Calculated properties

Formula  Symmetry  System  Functional  Remark  Result  expt.
Cd₂Zn₃O₅  Cm, monoclinic  ε_[100] = -2.4%, uniaxial  DFT-r2SCAN  -  mean atomic volume 13.3 Å^3/atom  -
HfNbSn  I4/mmm, tetragonal  -  DFT-PBEsol  -  formation energy -0.35 eV/atom  -
BaRuAsO₆  P312, trigonal  -  BLYP  not the ground state  DOS near E_F (about ±0.2 eV) 0.399 states/eV per atom; spin polarization ratio near the Fermi energy 56.92 %; maximum site-projected spin moment 1.581 μ_B  -
FePdPt₂  P4/mmm, tetragonal  -  N12  -  theoretical bandgap 0.00 eV  -
NiO  Fm3̄m, cubic  -  sX-LDA  not the ground state  maximum site-projected spin moment 1.801 μ_B  ordered moment = 1.77 μB (rocksalt (cubic), antiferromagnetic, for Ni)
Zr₄PdAg₃  P4/mmm, tetragonal  -  MACE-MPA-0 (machine-learned potential)  -  G_H 27.93 GPa; isotropic Young's modulus in the Voigt–Reuss–Hill (VRH) scheme 77.02 GPa; elastic stiffness coefficient c11 122.1 GPa; elastic stiffness coefficient c12 89.77 GPa; elastic stiffness coefficient c13 98.97 GPa; elastic stiffness coefficient c33 141.2 GPa  -
ZrSi₂O₆  C2/m, monoclinic  -  DFT-r2SCAN  -  Si-site bond distance averaged over the first neighbor shell 1.764 angstrom  -
In2Ga2NAs3  Cm  -  DFT-r2SCAN  -  formation energy -0.27 eV/atom  -